{"compound": "cubic Al3Ga", "space_group": "Pm-3m, #221", "method": "PBEsol, at 300 K with vibrations", "atomic volume at 300 K with phonon contributions (PBEsol) [Å3/atom]": 16.79}
{"compound": "cubic potassium hexafluoroaluminate", "space_group": "Fm-3m, #225", "method": "HSE06, on the structure from r2SCAN, of the electrons alone", "refractive index n (HSE06)": 1.368, "birefringence Δn calculated with HSE06": 0.000, "experiment": "K3AlF6 (I41/a): refractive index = 1.377 (at 589 nm)"}
{"compound": "half-Heusler yttrium platinum antimonide", "method": "r2SCAN+rVV10", "magnetization M [Bohr magnetons per atom]": 0.00}
{"compound": "tetragonal Y2SbO2", "space_group": "I4/mmm, #139", "method": "DFT-PBEsol", "atomic volume [Å3/atom]": 19.1}
{"compound": "rhombohedral LaTlTe2", "space_group": "R-3m, #166", "method": "r2SCAN+rVV10", "E_f [eV per atom]": -1.32}
{"compound": "Cu2MgSiS4", "space_group": "Pmn21", "method": "DFT (r2SCAN)", "atomic volume [Å3/atom]": 18.6, "experiment": "volume = 18.83 Å³/atom (293 K, diffraction)"}
{"compound": "rhombohedral BiSr2I", "space_group": "R-3m, #166", "method": "r2SCAN, of the electrons alone, at long wavelengths", "n_max − n_min": 0.202, "real part of the refractive index": 2.503}
{"compound": "hexagonal Pt9Sc5Si7", "space_group": "P-6, #174", "method": "DFT (r2SCAN)", "density ρ [g/cm³]": 10.80, "energy relative to competing phases [meV atom⁻¹]": -24, "E_coh per atom [eV per atom]": 6.14, "total density of states (TDOS) at EF [per eV per atom]": 0.16}
{"compound": "inverse perovskite SnCe3N", "method": "DFT (r2SCAN)", "remark": "the magnetic order is undecided", "magnetization M [Bohr magnetons per atom]": 0.00}
{"compound": "Mg3Cd", "space_group": "P63/mmc", "method": "DFT (r2SCAN)", "ħω_p (r²SCAN) [eV]": 6.06, "r2SCAN square-wire resistivity ρ (w = 8 nm, T = 300 K) [uOhm cm]": 20.6, "electrical resistivity due to phonon scattering at 77 K, calculated with Ziman's formula and the r2SCAN functional [uOhm cm]": 1.03, "r2SCAN phonon-limited TCR at 300 K [% per K]": 0.365, "Drude relaxation time at 300 K (r2SCAN) [fs]": 20.3, "electrical resistivity anisotropy ratio (max/min)": 1.14}
{"compound": "cubic scandium arsenide", "space_group": "Fm-3m, #225", "method": "PET-OMat", "MLIP-predicted thermal pressure coefficient αK_T at 300 K [MPa/K]": 2.94}
{"compound": "rhombohedral KSbS2", "space_group": "R-3m, #166", "method": "r2SCAN+rVV10", "largest principal effective mass of holes [m_e]": 17.21, "VB1–VB2 splitting at the VBM [eV]": 1.56, "smallest vertical gap to the next band up among states near the conduction band edge [eV]": 1.20, "minimum splitting between the top two valence bands near the VBM [eV]": 1.21, "m*_max (electrons and holes, all directions) [m_e]": 17.21}
{"compound": "rhombohedral sodium gallate", "space_group": "R-3m, #166", "method": "a calculation of effective masses (r2SCAN on HSE06's structure, without spin-orbit coupling)", "r²SCAN mean hole effective mass mh* [m_e]": 1.60, "electron DOS mass [m_e]": 0.33, "m*e along the lightest axis [m_e]": 0.31, "largest principal value of the conduction-band effective mass tensor [m_e]": 0.39, "interband spacing to the next-higher band at the electron band edge [eV]": 3.92, "valence-band DOS effective mass [m_e]": 12.69}
{"compound": "Cs2AgLuBr6", "space_group": "Fm-3m", "method": "PBEsol, harmonic", "PBEsol-calculated frequency of the lowest-lying cell-doubling phonon (negative for an unstable mode) [cm-1]": -5, "highest zone-centre vibrational frequency in PBEsol neglecting LO–TO splitting [cm-1]": 187, "upper edge of the PBEsol phonon spectrum [cm-1]": 198, "most negative phonon frequency (PBEsol, 0 if no imaginary modes) [cm-1]": -10, "softest optical mode frequency at q = 0 in GGA-PBEsol (negative if unstable) [cm-1]": -10, "DFT-PBEsol octahedral libration (tilt) frequency (imaginary values given as negative) [cm-1]": -10}
{"compound": "KNaTe", "space_group": "P63/mmc", "method": "r2SCAN+rVV10", "modulus of rigidity [GPa]": 13, "Young's modulus of elasticity [GPa]": 30}
{"compound": "rhombohedral BiCa2I", "space_group": "R-3m, #166", "method": "r2SCAN+rVV10", "theoretical electronic band gap [eV]": 1.27}